Simulation summary

Sn2GeSi (Pmm2) by PET-MAD-S 1.6 (machine-learned potential) → VRH shear modulus G 28.71 GPa, aggregate Young's modulus Y (VRH) 73.06 GPa
fergusonite YNbO4 by DFT (r2SCAN) → VRH shear modulus G 63.46 GPa, aggregate Young's modulus Y (VRH) 166.9 GPa, polycrystalline Poisson's ratio ν (Hill average) 0.315, polycrystalline longitudinal sound velocity 6.523 km/s, aggregate shear-wave velocity VS 3.388 km/s, Debye characteristic temperature from elastic data 489.0 K
ordered Ta0.5Nb0.5Al3 (C2/m) by MACE-MPA-0 (machine-learned potential) → VRH shear modulus G 116.4 GPa, aggregate Young's modulus Y (VRH) 281.3 GPa
ordered Hg0.5Zn0.5Te0.5Se0.5 (P3m1) by DFT (PBE) (remark: doubtful) → VRH shear modulus G 14.39 GPa, aggregate Young's modulus Y (VRH) 38.59 GPa, elastic constant C11 55.49 GPa, elastic constant C12 33.37 GPa, elastic constant C13 26.81 GPa, elastic constant C33 82.28 GPa
TaNbTiVO8 (Cm) by SevenNet-l3i5 (machine-learned potential) → VRH shear modulus G 46.10 GPa, aggregate Young's modulus Y (VRH) 125.2 GPa, highest Gamma-point phonon wavenumber of the calculated cell 862.3 cm-1, mixing enthalpy with respect to Cm Nb2TiVO8 and Cm Ta2TiVO8 -0.850 meV atom⁻¹
ZnAlGaSe4 (I-4) by MACE-MPA-0 (machine-learned potential) → VRH shear modulus G 24.08 GPa, aggregate Young's modulus Y (VRH) 60.57 GPa, elastic constant C11 61.19 GPa, elastic constant C12 28.69 GPa, elastic constant C13 33.01 GPa, elastic constant C33 63.14 GPa
SrCaZnN2 (Cmcm) by DFT (PBEsol) → VRH shear modulus G 40.53 GPa, aggregate Young's modulus Y (VRH) 103.7 GPa, highest Gamma-point phonon wavenumber of the calculated cell 674.1 cm-1, mixing enthalpy with respect to I4/mmm Ca2ZnN2 and I4/mmm Sr2ZnN2 24.14 meV atom⁻¹, polycrystalline Poisson's ratio ν (Hill average) 0.279, polycrystalline longitudinal sound velocity 5.571 km/s
Mo12CoPtAl2 (Fm-3) by EAM (force field) → VRH shear modulus G 100.4 GPa, aggregate Young's modulus Y (VRH) 260.7 GPa, highest Gamma-point phonon wavenumber of the calculated cell 336.3 cm-1, mixing enthalpy with respect to Pm-3 Mo6PtAl and Pm-3 Mo6CoAl -1.470 meV atom⁻¹
ordered In0.5Al0.375Ga0.125S0.375Se0.625 (Pm) by PET-OMAD-S+D3(BJ) (machine-learned potential) → VRH shear modulus G 17.56 GPa, aggregate Young's modulus Y (VRH) 45.32 GPa, highest Gamma-point phonon wavenumber of the calculated cell 400.0 cm-1, mixing enthalpy with respect to Pm In4Ga4S3Se5 and Pm In4Al4S3Se5 -11.91 meV atom⁻¹, polycrystalline Poisson's ratio ν (Hill average) 0.290
Mg2AsBr (R3m) by PET-MAD-S 1.6+D3(BJ) (machine-learned potential) → VRH shear modulus G 13.63 GPa, aggregate Young's modulus Y (VRH) 35.76 GPa, elastic constant C11 64.82 GPa, elastic constant C12 35.39 GPa, elastic constant C13 12.98 GPa, elastic constant C33 45.49 GPa
Co2Cu2Al (Imm2) by PET-OMat-S (machine-learned potential) → VRH shear modulus G 58.78 GPa, aggregate Young's modulus Y (VRH) 156.5 GPa, polycrystalline Poisson's ratio ν (Hill average) 0.331, polycrystalline longitudinal sound velocity 5.510 km/s, aggregate shear-wave velocity VS 2.768 km/s, Debye characteristic temperature from elastic data 406.3 K
CdO (F-43m) by DFT (PBEsol) → VRH shear modulus G 15.19 GPa, aggregate Young's modulus Y (VRH) 43.48 GPa, elastic constant C11 112.9 GPa, elastic constant C12 101.1 GPa, elastic constant C44 28.07 GPa, polycrystalline Poisson's ratio ν (Hill average) 0.431
MnZnS2 (P4/mmm) by PET-OMat-S (machine-learned potential) → VRH shear modulus G 39.68 GPa, aggregate Young's modulus Y (VRH) 100.1 GPa, elastic constant C11 125.4 GPa, elastic constant C12 33.19 GPa, elastic constant C13 46.49 GPa, elastic constant C33 127.9 GPa
ordered Cd0.4Hg0.2Zn0.4Se (Cm) by PET-OMAD-S (machine-learned potential) → VRH shear modulus G 19.12 GPa, aggregate Young's modulus Y (VRH) 51.39 GPa, highest Gamma-point phonon wavenumber of the calculated cell 212.0 cm-1
Fe4Ni (Fmmm) by EAM (force field) → VRH shear modulus G 54.33 GPa, aggregate Young's modulus Y (VRH) 148.1 GPa, polycrystalline Poisson's ratio ν (Hill average) 0.363, polycrystalline longitudinal sound velocity 5.563 km/s, aggregate shear-wave velocity VS 2.578 km/s, Debye characteristic temperature from elastic data 383.4 K
Mg3Cd3Se5S (P31m) by MACE-MPA-0 (machine-learned potential) → VRH shear modulus G 15.50 GPa, aggregate Young's modulus Y (VRH) 41.58 GPa, highest Gamma-point phonon wavenumber of the calculated cell 284.1 cm-1, mixing enthalpy with respect to P3m1 MgCdS2 and P3m1 MgCdSe2 1.451 meV atom⁻¹, polycrystalline Poisson's ratio ν (Hill average) 0.341, polycrystalline longitudinal sound velocity 3.950 km/s
alpha-GeTe by DFT (PBEsol) → VRH shear modulus G 33.79 GPa, aggregate Young's modulus Y (VRH) 80.07 GPa, elastic constant C11 105.3 GPa, elastic constant C12 17.92 GPa, elastic constant C13 23.79 GPa, elastic constant C33 54.41 GPa; vs lab value: shear modulus = 20 GPa (resonant ultrasound spectroscopy at room temperature), Young's modulus = 58.5 GPa (rhombohedral, ceramic, 300 K, derived from ultrasonic sound velocities)
ordered Sn0.2Si0.8C (R3m) by GFN1-xTB (tight binding) → VRH shear modulus G 121.9 GPa, aggregate Young's modulus Y (VRH) 303.9 GPa, elastic constant C11 396.1 GPa, elastic constant C12 127.8 GPa
Ti3CoPt2GeSi2 (Amm2) by PET-OMat-S (machine-learned potential) → VRH shear modulus G 78.45 GPa, aggregate Young's modulus Y (VRH) 204.6 GPa, highest Gamma-point phonon wavenumber of the calculated cell 411.1 cm-1, mixing enthalpy with respect to P31m Ti3Co3GeSi2 and P31m Ti3Pt3GeSi2 -11.58 meV atom⁻¹, polycrystalline Poisson's ratio ν (Hill average) 0.304, polycrystalline longitudinal sound velocity 5.544 km/s
Sn4GeS3Te2 (R3m) by MACE-MPA-0 (machine-learned potential) → VRH shear modulus G 12.36 GPa, aggregate Young's modulus Y (VRH) 31.76 GPa, polycrystalline Poisson's ratio ν (Hill average) 0.285, polycrystalline longitudinal sound velocity 2.776 km/s, aggregate shear-wave velocity VS 1.522 km/s, Debye characteristic temperature from elastic data 166.4 K
Ni3PtPd2Au2 (Fmm2) by EAM (force field) → VRH shear modulus G 43.41 GPa, aggregate Young's modulus Y (VRH) 119.8 GPa, highest Gamma-point phonon wavenumber of the calculated cell 228.1 cm-1, mixing enthalpy with respect to Pmm2 Pt2PdAu and Pmm2 Ni2PdAu -6.895 meV atom⁻¹
CdZn4S5 (R3m) by PET-MAD-S 1.6 (machine-learned potential) → VRH shear modulus G 28.38 GPa, aggregate Young's modulus Y (VRH) 75.05 GPa, elastic constant C11 114.0 GPa, elastic constant C12 49.00 GPa, elastic constant C13 43.85 GPa, elastic constant C33 133.8 GPa
ordered Ba0.25Sr0.75FCl (I4mm) by SevenNet-l3i5 (machine-learned potential) → VRH shear modulus G 19.71 GPa, aggregate Young's modulus Y (VRH) 51.48 GPa, highest Gamma-point phonon wavenumber of the calculated cell 314.4 cm-1, mixing enthalpy with respect to P4/nmm SrFCl and P4/nmm BaFCl 10.07 meV atom⁻¹, polycrystalline Poisson's ratio ν (Hill average) 0.306, polycrystalline longitudinal sound velocity 4.208 km/s
W3GeSi5 (Fmm2) by PET-OMat-S (machine-learned potential) → VRH shear modulus G 151.4 GPa, aggregate Young's modulus Y (VRH) 365.2 GPa, polycrystalline Poisson's ratio ν (Hill average) 0.206, polycrystalline longitudinal sound velocity 6.359 km/s, aggregate shear-wave velocity VS 3.870 km/s, Debye characteristic temperature from elastic data 528.7 K